Computed values

crystal, space group, theory, remark, result, measured
ilmenite CdTiO₃, R3̄, HSE06+D3, -, calculated minimum direct band gap 4.85 eV; calculated band gap with SOC 4.75 eV; mass density 6.02 g/cm³; E_compound − E_competing phases -29 meV/atom, "density = 5.8 g/cm³ (ilmenite); CdTiO3 (R-3): band gap = 4.0 eV (film, 151.04 nm, UV-Vis transmission), band gap = 4.03 eV (film, 174.85 nm, UV-Vis transmission)"
tetragonal ordered Mg₀.₈Zn₀.₂O, I4/m, HSE06, -, calculated minimum direct band gap 5.56 eV, -
orthorhombic NiRh₂, Immm, r²SCAN, -, formation energy per atom 0.04 eV atom⁻¹, -
Sr3SiO, Pnma, r2SCAN+rVV10, -, average volume per atom 25.3 A^3/atom, volume = 25.54 Å³/atom (diffraction)
orthorhombic Y₄BiS₂, Cmcm, r²SCAN, -, magnetic moment 0.00 μB/atom, -
rhombohedral InAl(BO₃)₂, R3̄, harmonic phonons in HSE06 (as a correction to r2SCAN's), -, average vibrational frequency calculated with the HSE06 hybrid functional 574 cm⁻¹; HSE06 zero-point energy 106.8 meV/atom; HSE06-calculated lowest vibrational frequency among modes that double the unit cell (negative for an unstable mode) 123 cm⁻¹; maximum phonon frequency (HSE06) 1439 cm⁻¹, -
alpha-VIr, Cmmm, r²SCAN, -, average volume per atom 13.6 A^3/atom, volume = 13.67 Å³/atom (diffraction)
alpha-Zn2V2O7, C2/c, r2SCAN's bands fitted to HSE06's (with spin-orbit coupling), -, E_CBM − E_VBM of the bands used (HSE06+SOC) 4.04 eV, -
hexagonal YAlCO, P6₃mc, r²SCAN, -, calculated Kane energy at the minimum direct band gap 0.31 eV, -
orthorhombic CaSnO₃, -, r2SCAN with independent particles and HSE06's gap, -, Abbe number Vd 36.4; polarization anisotropy of the absorption onset 0.15 eV; ion-clamped dielectric constant within the independent-particle approximation (IPA) 3.66; photovoltaic efficiency limit for an absorber thickness of 500 nm 0.0 %; optical absorption coefficient α at 589 nm 0.00 per μm, -
orthorhombic NaGdTi₂O₆, Pmc2₁, r2SCAN+U, -, formation energy per atom -3.33 eV atom⁻¹, -
tetragonal PrMn₂Si₂, I4/mmm, r²SCAN, 4f moments left out, magnetic moment 0.00 μB/atom, -
Ta2O5, Pmmn, r2SCANh, -, static dielectric constant ε0 35.3, Ta2O5 (phase not stated): static permittivity = 27 (293 K)
GdCuO2, R-3m, HSE06, -, highest Γ-point phonon frequency without LO–TO splitting (HSE06) 665 cm⁻¹; HSE06 IIR of the most intense line 1284 km/mol per formula unit; HSE06 total integrated infrared absorption intensity per unit volume 32.42 km/mol per Å³; fraction of the total IR intensity in the strongest line (HSE06) 61 %; wavenumber of the most intense infrared band calculated with HSE06 296 cm⁻¹, -
cubic Mn₃GaC, Pm3̄m, r²SCAN, -, magnetic moment 0.00 μB/atom, "saturation moment per atom = 0.852 μB (cubic perovskite, ferromagnetic cubic phase)"
tetragonal Cu₂MgSiSe₄, I4̄2m, "r2SCAN, at 300 K with vibrations", -, V(300 K) from r2SCAN with phonon contributions 22.14 A^3/atom, "Cu2MgSiSe4 (Pmn21): volume = 21.98 Å³/atom (293 K, diffraction)"